According to DFT-PBE, Cs₂PtI₂Cl₄ [I4/mmm] has a volume of 36.9 Å³ per atom.
At the DFT (r2SCAN) level, hcp technetium [P6₃/mmc] shows a volume of 14.2 Å³ per atom. In the lab, it shows a volume of 14.30 Å³/atom (diffraction).
At the hybrid DFT (HSE06) level, Ag₃F₂ [I4/mmm] shows a volume of 17.9 Å³ per atom.
According to r²SCAN+rVV10, CaUO3 [Pnma] has a volume of 14.8 Å³ per atom.
According to DFT-PBE, LaIrPtBeSi [P4/nmm] has a volume of 17.2 Å³ per atom.
According to r²SCAN+rVV10, BaSrHf₂O₆ [I4̄2m] has a volume of 14.0 Å³ per atom.
According to DFT-PBE, PbGa₂O₄ [Ama2] has a volume of 15.9 Å³ per atom. In experiments on it, the volume is 15.07 Å³/atom (diffraction).
At the DFT (r2SCAN) level, KPt₄Si₄ [I4/m] shows a volume of 18.1 Å³ per atom.
According to r²SCAN+rVV10, Cs₂CuO₂ [Ibam] has a volume of 22.0 Å³ per atom. Experimentally, Cs2CuO2 (I4/mmm) has a volume of 23.03 Å³/atom (diffraction).
According to DFT (r2SCAN), KNbWO₆ [P3] (spin-restricted) has a volume of 15.6 Å³ per atom.
At the r²SCAN+U+rVV10 level, Rb₂VBr₆ [I4/mmm] shows a volume of 30.7 Å³ per atom.
According to hybrid DFT (HSE06), Na₂Cu₈Se₅ [P3m1] has a volume of 18.4 Å³ per atom.
According to DFT (r2SCAN), GdCu₄Al₈ [I4/mmm] has a volume of 15.0 Å³ per atom.
At the r²SCAN+D3 level, LuAl₂SbTe₆ [Pm] shows a volume of 32.7 Å³ per atom.
At the DFT (r2SCAN) level, NaInSn₂Sb₄ [I4̄2m] shows a volume of 36.5 Å³ per atom.
At the DFT-PBE level, Na₃Ir₄Si₄ [I4̄3m] shows a volume of 18.4 Å³ per atom.
According to DFT (r2SCAN), Zr₆Rh₂Pt [I422] has a volume of 20.0 Å³ per atom.
According to DFT-PBEsol, ordered FeGa₀.₅Al₀.₅ [Fm3̄m] has a volume of 11.6 Å³ per atom.
At the DFT (r2SCAN) level, Li₅Tl₂ [R3̄m] shows a volume of 18.5 Å³ per atom. Experiment gives Li5Tl2 (R-3m) a volume of 18.71 Å³/atom (diffraction).
According to DFT (r2SCAN), PrMg₃Te₄ [P3m1] has a volume of 33.7 Å³ per atom.
According to r²SCAN+D4, (C₄N₂Cl₄)(Cl₂) [C2/m] has a volume of 21.9 Å³ per atom.
At the DFT-PBE level, Nb3Ni2Si3 [Cmcm] (no spin) shows a volume of 14.1 Å³ per atom.
According to DFT-PBE, cesium tetrachlorogallate [I4̄2m] has a volume of 40.7 Å³ per atom. Experimentally, CsGaCl4 (Pnma) has a volume of 31.91 Å³/atom (diffraction).
According to r²SCAN+U, magnesium chromite [Cmcm] has a volume of 9.4 Å³ per atom. Experimentally, MgCr2O4 (Fd-3m) has a volume of 10.33 Å³/atom (diffraction).
At the r²SCAN+U level, BeCoF₄ [I4̄] shows a volume of 16.4 Å³ per atom.
At the DFT-PBE level, Cr₂MnP [I4̄2m] shows a volume of 11.4 Å³ per atom.
At the DFT (r2SCAN) level, Ni2AlSi [Fm-3m] shows a volume of 11.2 Å³ per atom.
According to DFT (r2SCAN), BaAgPb [P6₃/mmc] has a volume of 33.5 Å³ per atom.
At the DFT (r2SCAN) level, ScCoSn [I4₁md] (spin-restricted) shows a volume of 18.7 Å³ per atom.
At the r²SCAN+rVV10 level, K2Pd3Se4 [Fddd] shows a volume of 24.9 Å³ per atom.
At the r²SCAN+U level, V2SiO7 [P42/m] shows a volume of 27.6 Å³ per atom.
According to DFT (r2SCAN), LiLa(CO₃)₂ [C2/c] has a volume of 11.3 Å³ per atom.